Simulation summary

Within HSE06 hybrid DFT, orthorhombic HgCd2TeSe2 (Cmc2_1) is found to have a calculated band gap of 1.00 eV. Within r2SCAN meta-GGA, the (101) chalcopyrite ZnGeSb2 surface (I-42d) (remark: about 0.4 eV more on a face of like energy) is found to have a semilocal ionisation energy of 4.25 eV and a semilocal electron affinity of 3.93 eV. The (110) surface of ZnTe (F-43m) was studied in HSE06, as a correction to r2SCAN+rVV10, where its ionisation energy by HSE06 equals 5.64 eV and its electron affinity by HSE06 at the most stable face equals 3.34 eV. Measurements on the (110) surface of ZnTe (F-43m) find an ionisation energy of 5.76 eV ((110) face). Measurements on ZnTe (F-43m) find an electron affinity of 3.53 eV. Within r2SCAN+rVV10, the (110) orthorhombic Rb3NbTe2Se2 surface (Fmm2) is found to have an ionization energy of 5.23 eV. the (0001) hexagonal ditantalum nitride surface (P-31m) was studied in r2SCAN+rVV10, where its work function equals 4.94 eV. the (111) tetragonal KNaGdTaO5 surface (P4/nmm) (slab: large) was studied in the study of adsorption in HSE06+D4 (starting from r2SCAN's structures), where its adsorption energy of OH by HSE06+D4 equals 0.92 eV. The (113) surface of YRuIn5 (P4/mmm) was studied in r2SCAN meta-GGA, where its surface energy equals 1.01 J/m2. orthorhombic Ba3Ti2O7 (Fmm2) was studied in r2SCAN meta-GGA, where its bulk modulus equals 101 GPa. A dilute Bi impurity in monoclinic Hf5N2 (C2/c) was studied in r2SCAN meta-GGA, where its heat of solution of Bi equals 1.91 eV, its heat of solution of Bi at saturation equals 2.30 eV and its change of volume by one atom of Bi equals 3.9 Å³. the (010) orthorhombic CdZn2Te3 surface (Imm2) was studied in r2SCAN+rVV10, where its surface energy equals 0.42 J/m2. Within r2SCAN meta-GGA, rhombohedral Zn4Al (R-3m) is found to have a shear modulus of 17 GPa and a Young's modulus of 49 GPa. rhombohedral Y4TeS2 (R-3m) was studied in r2SCAN meta-GGA, where its volume equals 25.7 Å³/atom. CeCo2Zn (P63/mmc) was studied in r2SCAN meta-GGA, where its volume equals 15.8 Å³/atom. LiDy4S5 (I4/m) was studied in r2SCAN+rVV10, where its shear modulus equals 55 GPa and its Young's modulus equals 138 GPa. Within r2SCAN+rVV10, orthorhombic ordered RbSe0.5S0.5 (Cmcm) is found to have a depth of the self-trapped hole's level of 0.61 eV and a hole self-trapping energy of 0.201 eV. Within the study of adsorption in HSE06+D4 (starting from r2SCAN's structures), a (100)-oriented surface of rutile (titanium dioxide) (slab: large) is found to have an adsorption energy of OH by HSE06+D4 of 2.054 eV.